Calculated properties

## IrMnTi4 in P4/mmm, (110) slab, 8.5 Å film
r2SCAN results
remark: doubtful
net magnetic moment: 0.10 μB per atom

## corundum-type divanadium trioxide
r2SCAN results
net magnetic moment: 0.80 μB per atom

## Co2Fe3Pd in P4/mmm
r2SCAN results
net magnetic moment: 2.18 μB per atom

## L12 CrPt3 in Pm-3m
r2SCAN results
net magnetic moment: 0.75 μB per atom
experiment: saturation moment per atom 0.63 μB (spontaneous magnetization)